Within hybrid DFT (HSE06), Ga2Cu2Te3S (space group Pc) is found to have a calculated energy gap of 1.61 eV. Within DFT-PBEsol, hexagonal SnFe3 is found to have an average transport spin polarization P (phonon scattering only) of 55 %, a largest phonon-limited transport spin polarisation along any direction of 56 %, a magnitude of the mean spin polarization P of the phonon-limited conductivity of 55 % and an intrinsic (phonon-limited) resistivity along the easy transport direction at room temperature of 13.21 uOhm cm. Li2GeF6 (space group P321) was studied in hybrid DFT (HSE06), where its calculated energy gap equals 9.09 eV. Ba3PtN (space group Cmcm) was studied in DFT (r2SCAN), where its calculated density equals 6.94 g/cm³, its signed distance to the hull of all other phases (positive above) equals 96 meV per atom, its crystal binding energy relative to isolated atoms equals 3.93 eV per atom and its total density of states (TDOS) at E_F equals 0.33 per eV per atom. Within PBEsol with the coupling to phonons, AuThGe (space group P3m1) is found to have an electronic specific heat coefficient γ of 8.30 mJ/(mol K²). Within DFT (r2SCAN), InHfRu2 (space group Fm-3m) is found to have a calculated density of 12.42 g/cm³, a crystal binding energy relative to isolated atoms of 5.83 eV per atom and a total density of states (TDOS) at E_F of 0.949 per eV per atom. CuLuSi (space group P-6m2) was studied in phonons alone in r2SCAN, at 300 K, where its mean free path of conduction electrons at room temperature with the r2SCAN meta-GGA equals 6.3 nm. Within crystal optics for second-harmonic generation (r2SCAN's bands, shifted to HSE06's gap), LiNO3·H2O (space group Imm2) (wavelength: 532) is found to have a birefringence (λ = 532 nm) of 0.208 and a short-wavelength phase-matching limit of the SHG output of 251 nm. Within r2SCAN+rVV10, Ge4As2Te7 (space group R-3m) is found to have a m_e* of 0.16 m_e. Within DFT (r2SCAN), PON (space group Ima2) is found to have a mean atomic volume of 13.3 Å³/atom. CsBrCl4 (space group I4/mcm) was studied in r2SCAN+rVV10, where its total magnetic moment per atom equals 0.00 μB/atom. Within r2SCAN, of the electrons alone, at long wavelengths, AlCaSiN3 (space group Cc) is found to have an index of refraction of 2.097 and a refractive index anisotropy (Δn) of 0.044. Within DFT-PBE, B2 AgYb is found to have a calculated density of 9.47 g/cm³, a signed distance to the hull of all other phases (positive above) of -24 meV per atom, a crystal binding energy relative to isolated atoms of 2.45 eV per atom and a total density of states (TDOS) at E_F of 1.11 per eV per atom. In experiments on it, the density is 9.36 g/cm³ (high-temperature form, CsCl type, X-ray density, X-ray diffraction). Within hybrid DFT (HSE06), CaSb3O4Br3 (space group I4mm) is found to have a calculated E_g (direct) of 1.92 eV. W2TaTe6 (space group Cm) was studied in rev-vdW-DF2, where its calculated energy gap equals 0.00 eV. Within DFT (r2SCAN), baddeleyite TiO2 is found to have a heat of formation of -3.29 eV per atom. When TiO2 (P42/mnm) is measured, the formation enthalpy is -943.9 kJ/mol (298 K, CODATA review of thermochemical data). Within DFT (r2SCAN), TlMgEr (space group P-62m) is found to have a calculated density of 8.92 g/cm³ and a total density of states (TDOS) at E_F of 0.11 per eV per atom. Within DFT (r2SCAN), NbNa3S4 (space group I-43m) is found to have a total magnetic moment per atom of 0.00 μB/atom. Within DFT (r2SCAN), InScSi2Te6 (space group R3) (remark: or more) is found to have a heaviest principal electron mass of 50 m_e. Within r2SCAN+rVV10, LuLa7 (space group Fm-3m) is found to have a total magnetic moment per atom of 0.00 μB/atom. Within DFT (r2SCAN), BaCN2 (space group R3m) is found to have a calculated density of 3.63 g/cm³, a signed distance to the hull of all other phases (positive above) of 41 meV per atom and a crystal binding energy relative to isolated atoms of 5.71 eV per atom. In the lab, BaCN2 (orthorhombic, Pn21a or Pnma) shows a density of 3.11 g/cm³ (single crystal, X-ray density, X-ray diffraction). Within linear response in PBEsol, AlZn6Li (space group Fm-3m) is found to have a total EPC strength of 0.49. Within DFT-PBEsol, VHoO4 (space group I41/a) is found to have a static ε_r of 16.3. Experimentally, VHoO4 (I41/amd) has a static permittivity of 13.3 (polycrystal, microwave dielectric measurement). Within r2SCAN+rVV10, Ag3NbTe4 (space group P-43m) is found to have a total magnetic moment per atom of 0.00 μB/atom. Within DFT (r2SCAN), LaSrSe2 (space group P4/nmm) is found to have a heat of formation of -2.30 eV per atom. Within DFT (r2SCAN), BeTaB (space group I41md) is found to have a mean atomic volume of 9.9 Å³/atom. Within DFT-PBEsol, Cs2Se2 (space group Immm) is found to have a mean atomic volume of 46.3 Å³/atom. TlSe-type InTlTe2 was studied in derived from perturbation theory for the dielectric response (r2SCAN), where its greatest of the three principal refractive indices equals 3.48 and its average transverse effective charge of indium equals 2.93 e. Within DFT (r2SCAN), NbLi3O4 (space group P-43m) (remark: without LO-TO splitting) is found to have a highest optical phonon frequency at Γ of 818 cm-1. Within r2SCAN+rVV10, KH4ClF4 (space group P4/nbm) is found to have a mean atomic volume of 14.5 Å³/atom. Within DFT (r2SCAN), NbMg2ScC (space group P3m1) is found to have a heat of formation of -0.35 eV per atom. Li6BeO4 (space group Pban) was studied in DFT (r2SCAN), where its calculated density equals 2.20 g/cm³, its signed distance to the hull of all other phases (positive above) equals 95 meV per atom and its crystal binding energy relative to isolated atoms equals 4.31 eV per atom.